Cd3SeTe2 in C2, no. 5 (+1.5% biaxial strain in the (001) plane) was studied in GGA-PBEsol, where its a-axis lattice constant equals 7.656 angstrom, its unit-cell edge length b equals 4.564 angstrom, its cell parameter along the c axis equals 9.905 angstrom, its mass density equals 6.443 g/cc, its average nearest-neighbor distance equals 2.760 angstrom and its d_min(Te–first shell) equals 2.821 angstrom.
CSi3 in P3m1, no. 156 (+1% uniaxial strain along [0001]) was studied in GGA-PBE, where its a-axis lattice constant equals 3.401 angstrom, its cell parameter along the c axis equals 5.961 angstrom, its mass density equals 2.677 g/cc, its average nearest-neighbor distance equals 2.039 angstrom, its d_min(Si–first shell) equals 1.934 angstrom and its largest Si–ligand distance in the first coordination shell equals 2.378 angstrom.
Within GGA-PBEsol, BLuO3 in Pnma, no. 62 (at 3 GPa) (remark: doubtful) is found to have an a-axis lattice constant of 5.326 angstrom, a unit-cell edge length b of 4.891 angstrom, a cell parameter along the c axis of 7.458 angstrom and an avg. NN distance at the Lu site (9 neighbors) of 2.385 angstrom.
Within GGA-PBE, Pt3RuSi4Zr4 in Pm, no. 6 is found to have an a-axis lattice constant of 6.640 angstrom, a unit-cell edge length b of 3.933 angstrom, a cell parameter along the c axis of 7.559 angstrom, a mass density of 9.787 g/cc, an average nearest-neighbor distance of 2.571 angstrom and a lattice angle β of the conventional cell of 90.28 degrees.
Within GGA-PBE, WMoCu3Al3 in Pmm2 (+0.8% uniaxial strain along [100]) is found to have an a-axis lattice constant of 3.729 angstrom, a unit-cell edge length b of 3.684 angstrom, a cell parameter along the c axis of 8.215 angstrom, a mass density of 8.113 g/cc, an average nearest-neighbor distance of 2.621 angstrom and a d_min(Al–first shell) of 2.621 angstrom.
Within r²SCAN, La4LuO12Sc3 in P-1, no. 2 is found to have an a-axis lattice constant of 5.716 angstrom, a unit-cell edge length b of 5.866 angstrom, a cell parameter along the c axis of 8.183 angstrom, a mass density of 6.400 g/cc, an average nearest-neighbor distance of 2.167 angstrom and a d_min(Sc–first shell) of 2.095 angstrom.
AlAs2BiIn2 in P3m1, no. 156 (at 3 GPa) was studied in r²SCAN, where its a-axis lattice constant equals 4.273 angstrom, its cell parameter along the c axis equals 10.65 angstrom, its mass density equals 6.066 g/cc, its average nearest-neighbor distance equals 2.594 angstrom and its avg. NN distance at the Bi site (4 neighbors) equals 2.748 angstrom.
Within GGA-PBEsol, C2CrTa2 in R-3m, no. 166 (no spin) is found to have an a-axis lattice constant of 3.079 angstrom, a cell parameter along the c axis of 21.00 angstrom, a mass density of 12.65 g/cc and an average nearest-neighbor distance of 2.108 angstrom.
TaMoSe2Te2 in P3m1 (+2.4% biaxial strain in the (0001) plane) was studied in rev-vdW-DF2, where its a-axis lattice constant equals 3.573 angstrom, its cell parameter along the c axis equals 13.36 angstrom, its mass density equals 7.754 g/cc, its average nearest-neighbor distance equals 2.660 angstrom, its d_min(Te–first shell) equals 2.751 angstrom and its largest Te–ligand distance in the first coordination shell equals 2.808 angstrom.
Within PBE+D3(BJ), MoSe4W in P-6m2, no. 187 is found to have an a-axis lattice constant of 3.279 angstrom, a cell parameter along the c axis of 12.76 angstrom, a mass density of 8.324 g/cc, an average nearest-neighbor distance of 2.532 angstrom, a d_min(Mo–first shell) of 2.528 angstrom and a largest Mo–ligand distance in the first coordination shell of 2.528 angstrom.
GaIn2P3 in P3m1, no. 156 was studied in GGA-PBEsol, where its a-axis lattice constant equals 4.053 angstrom, its cell parameter along the c axis equals 9.962 angstrom, its mass density equals 4.598 g/cc and its average nearest-neighbor distance equals 2.447 angstrom.
Within PBE+D3(BJ), MoSe4Ta in Pmmn, no. 59 (-1.5% biaxial strain in the (010) plane) is found to have an a-axis lattice constant of 3.302 angstrom, a unit-cell edge length b of 12.65 angstrom, a cell parameter along the c axis of 5.733 angstrom, a mass density of 8.222 g/cc, an average nearest-neighbor distance of 2.544 angstrom and a d_min(Mo–first shell) of 2.537 angstrom.
CdFMgN in P3m1, no. 156 (at 1.5 GPa) was studied in GGA-PBEsol, where its a-axis lattice constant equals 3.489 angstrom, its cell parameter along the c axis equals 5.697 angstrom, its mass density equals 4.693 g/cc, its average nearest-neighbor distance equals 2.036 angstrom, its d_min(N–first shell) equals 2.053 angstrom and its largest N–ligand distance in the first coordination shell equals 2.057 angstrom.
In experiments on unstrained OZn (wurtzite, P63mc), a = 3.249, c = 5.207 Å (300 K). In experiments on unstrained OZn (zincite, P63mc), the density is 5.606 g/cm³. OZn (-0.5% uniaxial strain along [0001]) was studied in GGA-PBE, where its a-axis lattice constant equals 3.292 angstrom, its cell parameter along the c axis equals 5.279 angstrom, its mass density equals 5.454 g/cc, its average nearest-neighbor distance equals 2.002 angstrom, its d_min(Zn–first shell) equals 2.002 angstrom and its largest Zn–ligand distance in the first coordination shell equals 2.010 angstrom.
Within GGA-PBEsol, Ba2FeNbO6 in P4/mmm, no. 123 is found to have an a-axis lattice constant of 3.993 angstrom, a cell parameter along the c axis of 8.261 angstrom, a mass density of 6.548 g/cc, an average nearest-neighbor distance of 2.138 angstrom, a d_min(O–first shell) of 1.962 angstrom and a largest O–ligand distance in the first coordination shell of 2.169 angstrom.
Within GGA-PBEsol, NiPtRu2 in P2/m, no. 10 (at 5 GPa) is found to have an a-axis lattice constant of 4.519 angstrom, a unit-cell edge length b of 2.646 angstrom, a cell parameter along the c axis of 4.572 angstrom, a mass density of 14.64 g/cc, an average nearest-neighbor distance of 2.618 angstrom and an avg. NN distance at the Pt site (12 neighbors) of 2.635 angstrom.
Within GGA-PBEsol, BaHfMgO6Ti in F-43m, no. 216 is found to have an a-axis lattice constant of 8.014 angstrom, a mass density of 6.246 g/cc and an average nearest-neighbor distance of 2.137 angstrom.
Fe8Ni4As5 in I4/m was studied in GGA-PBE, where its a-axis lattice constant equals 9.009 angstrom and its cell parameter along the c axis equals 5.228 angstrom.
Experimentally, CsO6W2 (Fd-3m) has a = 10.321 Å (single crystal, 250 K, synchrotron single-crystal X-ray diffraction). beta-pyrochlore CsO6W2 was studied in GGA-PBE, where its a-axis lattice constant equals 10.45 angstrom, its mass density equals 6.955 g/cc, its average nearest-neighbor distance equals 2.098 angstrom, its d_min(Cs–first shell) equals 3.296 angstrom and its largest Cs–ligand distance in the first coordination shell equals 3.296 angstrom.
Experimentally, AlCu (C2/m) has a density of 5.31 g/cm³ (η). η2-AlCu in C2/m was studied in GGA-PBE, where its a-axis lattice constant equals 12.11 angstrom, its unit-cell edge length b equals 4.101 angstrom, its cell parameter along the c axis equals 6.926 angstrom, its mass density equals 5.318 g/cc, its average nearest-neighbor distance equals 2.474 angstrom and its lattice angle β of the conventional cell equals 124.7 degrees.
Within GGA-PBEsol, AsBPTl in R3m, no. 160 is found to have an a-axis lattice constant of 3.746 angstrom, a cell parameter along the c axis of 19.47 angstrom, a mass density of 6.761 g/cc and an average nearest-neighbor distance of 2.149 angstrom.
N6Nb5Zr in C2/m, no. 12 was studied in GGA-PBEsol, where its a-axis lattice constant equals 9.865 angstrom, its unit-cell edge length b equals 4.395 angstrom, its cell parameter along the c axis equals 6.247 angstrom, its mass density equals 8.268 g/cc, its average nearest-neighbor distance equals 2.173 angstrom and its lattice angle β of the conventional cell equals 108.4 degrees.
PbSn in I-4m2, no. 119 (at 2 GPa) was studied in GGA-PBE, where its a-axis lattice constant equals 6.028 angstrom, its cell parameter along the c axis equals 3.258 angstrom, its mass density equals 9.140 g/cc, its average nearest-neighbor distance equals 3.122 angstrom, its d_min(Pb–first shell) equals 3.122 angstrom and its largest Pb–ligand distance in the first coordination shell equals 3.258 angstrom.
NiW in Pmm2, no. 25 (-0.5% biaxial strain in the (001) plane) was studied in GGA-PBEsol, where its a-axis lattice constant equals 2.621 angstrom, its unit-cell edge length b equals 3.677 angstrom, its cell parameter along the c axis equals 8.119 angstrom, its mass density equals 15.44 g/cc, its average nearest-neighbor distance equals 2.544 angstrom and its d_min(Ni–first shell) equals 2.497 angstrom.